crystal, symmetry, case, method, remark, result, experimental value
rhombohedral boron nitride, -, "neutral B_N defect, 64 atoms per supercell", HSE06, doubtful, calculated largest spacing between adjacent energy levels near the Fermi level 2.504 eV, "undoped BN (3-layer polytype, R3m): optical gap = 5.95 eV (8 K, micro-photoluminescence)"
La2WN4(010) surface, "Fddd, #70", 8.0 Å thick film, HISS, -, VBM depth below vacuum 5.16 eV, -
AgInSeTe, R3m, -, BEEF-vdW, -, N(E) within ~0.4 eV of E_F 0.281 states/eV per atom, -
MnPdNi6, P-6m2, -, PET-OMat-S (machine-learned potential), -, volume 11.7 A^3/atom, -
AlSiO3, -, "(10-10) surface slab, ~8 Å thick, indexed on the ordered crystal's axes, outermost O replaced by Te", N12-SX, -, calculated bandgap energy 1.30 eV, -
Zr5Mo(101) surface, "P4/mmm, #123", 12.7 Å thick film, HSE06, doubtful: it includes the strain energy of another functional's geometry, specific surface energy 1.81 J/m^2, -
WCo2Ni(100) surface, "I-4m2, #119", 3.5 Å thick film, optPBE-vdW, doubtful: it includes the strain energy of another functional's geometry, specific surface energy 3.08 J/m^2, -
Sc10Ga3Sb3, "P-62m, #189", "neutral Sc_Sb defect, 32 atoms per supercell", r2SCAN, -, average outward displacement of the defect's nearest neighbors -0.006 angstrom; largest displacement magnitude among host-lattice atoms 0.227 angstrom, -
PdAg5(100) surface, "Cmmm, #65", 8.1 Å thick film, HSE12, -, calculated bandgap energy 0.00 eV, -
Ba2Au3Zn4Ge, "P-4m2, #115", "neutral v_Zn defect (site 2 of 3), 30 atoms per supercell", r2SCAN, -, average outward displacement of the defect's nearest neighbors 0.084 angstrom; largest displacement magnitude among host-lattice atoms 0.124 angstrom, -
NbSn2(101) surface, "I4/mcm, #140", 8.6 Å thick film, r²SCAN+rVV10, doubtful: it includes the strain energy of another functional's geometry, specific surface energy 1.23 J/m^2, -
YbFe4Ge2(100) surface, "P42/mnm, #136", 7.1 Å thick film, HSE03, doubtful: it includes the strain energy of another functional's geometry, specific surface energy 1.38 J/m^2, -
Mn3Al4, "I4/mmm, #139", -, PBEsol, -, N(E) within ~0.4 eV of E_F 0.672 states/eV per atom; spin polarization near the Fermi level -34.59 %; maximum atom-resolved spin moment 0.942 μ_B, -
anatase hafnium oxide(110) surface, -, 5.6 Å thick film, HSE06@PBE, -, calculated E_g (direct) 5.506 eV, bulk HfO2 (phase not stated): smallest direct gap = 5.9 eV
TiCo6P4, "P-6m2, #187", "C_P defect (6-fold site), 1 out of 12", vdW-DF2, doubtful: it includes the strain energy of another functional's geometry, ΔE_sub 1.73 eV, -
Cr2CoGaO6, "R3, #146", -, optB86b-vdW+SOC, -, calculated largest spacing between adjacent energy levels near the Fermi level 0.710 eV; calculated gap between the highest occupied and lowest unoccupied levels 0.710 eV, -
Cu4GaTe5, R3m, "(11-20) surface, 8.3 Å film", optB88-vdW, -, N(E) within ~0.2 eV of E_F 0.523 states/eV per atom, -
In2Te, Cmcm, "(010) surface, 6.5 Å film", MS0, -, calculated bandgap energy 0.00 eV, -
MgZn2Al3Sb3Te3, "Cm, #8", -, r2SCAN, -, formation energy per atom -0.48 eV per atom, -
LaZnIn, P63mc, -, HSE06, -, N(E) within ~0.4 eV of E_F 0.186 states/eV per atom, -
Sn3ZnO4, "Amm2, #38", "nanosheet, layer count 2", r2SCAN, doubtful, VBM depth below vacuum 4.41 eV, -
LiSrP, "P-6m2, #187", -, HSE06, -, calculated bandgap energy 1.43 eV, -
delafossite ScCuO2, R-3m, "Gd substituting for Sc, 1 in 7", LDA+U, -, total spin magnetic moment of the cell 7 μ_B; maximum atom-resolved spin moment 6.892 μ_B, -
Hf2TiCu3Ga3, Amm2, -, WC, -, N(E) within ~0.4 eV of E_F 0.458 states/eV per atom, -
ZrTi4NbN6, "P3m1, #156", "neutral Zr_Ti defect (site 1 of 4), 48-atom cell, chemical potentials of the pure elements", r²SCAN+D3(BJ), "doubtful: the cells may differ in a second way, such as a distortion that only some of them made, so their differences needn't come from the stated change", E_f 0.20 eV, -
TiWP2(11-20) surface, "P-3m1, #164", 11.2 Å thick film, PBEsol, -, vacuum work function 4.39 eV, -
ordered InP0.5Sb0.5(110) surface, "I-42d, #122", 6.6 Å thick film, HSE06, -, calculated bandgap energy 0.87 eV, -
CaPd4P2, P42/mnm, "Sc substituting for Ca, 1 in 4", PBEsol, -, N(E) within ~0.4 eV of E_F 0.519 states/eV per atom, -
ordered Ba1.5Ca0.5Mg, "P4/mmm, #123", "neutral v_Ca defect, 24 atoms per supercell", HSEsol, -, N(E) within ~0.4 eV of E_F 0.967 states/eV per atom, -
Mg3Zn3S2Te4, "Cm, #8", "neutral Te_Zn defect (site 2 of 3), 36-atom cell, chemical potentials of the pure elements", SevenNet-0 (machine-learned potential), -, E_f 1.86 eV, -
InGa4Bi, P6/mmm, "(11-20) surface, 11.8 Å film", r2SCAN, doubtful, N(E) within ~0.2 eV of E_F 0.451 states/eV per atom, -
RhCu3Ga3(0001) surface, "P63/m, #176", 6.2 Å thick film, HISS, -, calculated bandgap energy 0.00 eV, -